DFT results

BiNi2Er5 (space group I4/mcm) was studied in PBE, where its volume per atom equals 24.3 Å³/atom.
Within PET-OMat-S (machine-learned potential), Al6Pt6W (space group Cm) is found to have a volume per atom of 16.3 Å³/atom.
Sn11Ga (space group Cm) (-2.4% (001) biaxial strain) was studied in PBEsol, where its volume per atom equals 25.5 Å³/atom.
GePbO2 (space group P4mm) (P = 3 GPa) was studied in PBEsol, where its volume per atom equals 15.0 Å³/atom.
Within PET-OMat-S (machine-learned potential), NbScAs2 (space group P-6m2) (P = 7.5 GPa) is found to have a volume per atom of 18.2 Å³/atom.
Within PBEsol, W2Mo (space group Fmmm) is found to have a volume per atom of 15.6 Å³/atom.
Zn4S3Te (space group P3m1) was studied in Stillinger-Weber (force field), where its volume per atom equals 22.2 Å³/atom.
Within PBE, Ga5InPAs5 (space group Cm) is found to have a volume per atom of 24.1 Å³/atom.
Sn6C5Ge (space group P3m1) was studied in LDA, where its volume per atom equals 17.0 Å³/atom.
When Bi2O3 (P-421c) is measured, the volume is 16.91 Å³/atom (diffraction). Within PBEsol, Bi2O3 (bismuth(III) oxide) (space group Fdd2) is found to have a volume per atom of 16.5 Å³/atom.
YInGeSiO7 (space group P1) (+2% biaxial strain in the (001) plane) was studied in PBE, where its volume per atom equals 13.6 Å³/atom.
Within PBEsol, Zr2HfMg (space group Pmm2) (P = 8 GPa) is found to have a volume per atom of 20.1 Å³/atom.
Bi2Sb2Se3Te3 (space group Cm) was studied in PBE+D3(BJ), where its volume per atom equals 29.7 Å³/atom.
When PdTe2 (P-3m1) is measured, the volume is 23.90 Å³/atom (113 K, diffraction). PdTe2 (space group P-3m1) was studied in r²SCAN, where its volume per atom equals 25.1 Å³/atom.
Within PBE, SnSiGe2 (space group C2/m) is found to have a volume per atom of 25.7 Å³/atom.
Within PET-MAD-S 1.6 (machine-learned potential), AlGaIn2Sb4 (space group P3m1) (+2.4% (0001) biaxial strain) is found to have a volume per atom of 33.2 Å³/atom.
Zn5Mg2S6Se (space group R3m) was studied in SevenNet-l3i5 (machine-learned potential), where its volume per atom equals 21.5 Å³/atom.
Cd2ZnTe3 (space group Imm2) (-2% biaxial strain in the (010) plane) was studied in bond-order (force field), where its volume per atom equals 30.9 Å³/atom.
W3TaS8 (space group Pmm2) (+1% (010) biaxial strain) was studied in GFN1-xTB (tight binding), where its volume per atom equals 17.1 Å³/atom.
ZnGdPO (space group R-3m) (+1% uniaxial strain parallel to [1-100]) was studied in PBEsol, where its volume per atom equals 16.5 Å³/atom.
SnWS4 (space group P-6m2) was studied in PBE+D3(BJ), where its volume per atom equals 19.5 Å³/atom.
TaGe (space group F-43m) was studied in PBEsol, where its volume per atom equals 24.6 Å³/atom.
Mn2ScBa5O10 (space group I4/mmm) was studied in PBE+U, where its volume per atom equals 16.1 Å³/atom.
Sc2YN3 (space group P-3m1) (-1.6% uniaxial strain parallel to [1-100]) was studied in PET-OMAD-S+D3(BJ) (machine-learned potential), where its volume per atom equals 11.8 Å³/atom.